{"compound": "MnCoPdAu6", "space_group": "Cm", "method": "r2SCAN", "electronic DOS in a window of about ±0.4 eV centered on the Fermi energy [states/eV per atom]": 0.353, "spin polarisation near the Fermi level [%]": -20.87, "Voigt–Reuss–Hill shear modulus [GPa]": 32.83, "VRH Young's modulus [GPa]": 91.79, "maximum local spin moment [Bohr magnetons]": 4.377, "E_mix (ref. Mn2PdAu6 and Co2PdAu6, both C2/m) [meV per atom]": 2.902}
{"compound": "AlIrMnNb (110)", "space_group": "F-43m", "system": "film 4.3 angstroms in thickness", "method": "PBEsol+SOC", "net magnetization [Bohr magnetons per atom]": 0.5}
{"compound": "Ca2MnO4", "space_group": "Cmce", "system": "neutral O vacancy (6-fold site), 28-atom cell, from the pure elements", "method": "HSE06", "remark": "not the ground state; doubtful: it includes the strain energy of another functional's geometry", "formation enthalpy [eV]": 3.2}
{"compound": "Ag8ScZn2 (110)", "space_group": "C2/m", "system": "film 4.0 angstroms in thickness", "method": "HSE06", "vacuum work function [eV]": 4.2}
{"compound": "Au4Mg3Y2", "space_group": "P-3m1", "method": "PET-OMAD-S (machine-learned potential)", "remark": "without LO-TO splitting", "maximum zone-center phonon frequency (no LO-TO splitting) [1/cm]": 240}
{"compound": "Ga2MnRhRu2", "space_group": "C2/m", "method": "HSE12s", "remark": "not the ground state", "computed band gap [eV]": 0.0}
{"compound": "Ag2BGaO4", "space_group": "I-4", "system": "Ni_Ag center (site 2 of 2), 12.5% Ni substitution", "method": "PBEsol+DMFT", "maximum PM-phase persistent d-shell moment [Bohr magnetons]": 0.982, "max. d-shell μ_inst [Bohr magnetons]": 1.023}
{"compound": "CoZn4Zr", "space_group": "Pmma", "method": "r2SCAN+rVV10", "electronic DOS in a window of about ±0.4 eV centered on the Fermi energy [states/eV per atom]": 0.464}
{"compound": "Au2Yb (110)", "space_group": "I4/mmm", "system": "film 5.2 angstroms in thickness", "method": "r2SCAN+D4", "remark": "doubtful", "electronic DOS in a window of about ±0.2 eV centered on the Fermi energy [states/eV per atom]": 0.238}
{"compound": "Ru2Ti3", "space_group": "P4/mmm", "method": "MACE-MPA-0 (machine-learned potential)", "stiffness matrix element C44 [GPa]": 74.55, "Poisson's ratio (Hill)": 0.305, "vL (polycrystal) [km s⁻¹]": 6.373, "transverse wave speed cT in a polycrystalline solid [km s⁻¹]": 3.376, "elastic-constant Debye temperature TD [K]": 455.1}
{"compound": "Cs2NaBiCl6", "space_group": "Fm-3m", "system": "neutral Cl vacancy, 30-atom cell", "method": "HSE06", "computed widest DOS gap near the Fermi level EF [eV]": 2.176, "computed energy gap between occupied and unoccupied states [eV]": 1.483, "total spin moment per cell [Bohr magnetons]": 1, "maximum local spin moment [Bohr magnetons]": 0.362, "lab value": "undoped Cs2NaBiCl6 (Fm-3m): optical gap = 3.42 eV (UV-vis absorption)"}
{"compound": "N4SiSnZn2", "space_group": "Pmn21", "method": "PBEsol", "remark": "without LO-TO splitting", "maximum zone-center phonon frequency (no LO-TO splitting) [1/cm]": 819}
{"compound": "MnTe4", "space_group": "P4/mcc", "method": "LDA", "remark": "not the ground state", "atomic volume [Å³/atom]": 28}
{"compound": "AlIrMgZr", "space_group": "F-43m", "method": "PET-MAD-S 1.6 (machine-learned potential)", "vL (polycrystal) [km s⁻¹]": 5.056, "transverse wave speed cT in a polycrystalline solid [km s⁻¹]": 2.677, "elastic-constant Debye temperature TD [K]": 348.0}
{"compound": "La4PoTe3", "space_group": "Pm-3m", "system": "Sn_Po center, substitution level 1/4", "method": "LDA", "electronic DOS in a window of about ±0.4 eV centered on the Fermi energy [states/eV per atom]": 0.563}
{"compound": "Ga2NTi3", "space_group": "P4132", "method": "HSE06", "computed band gap [eV]": 0.0}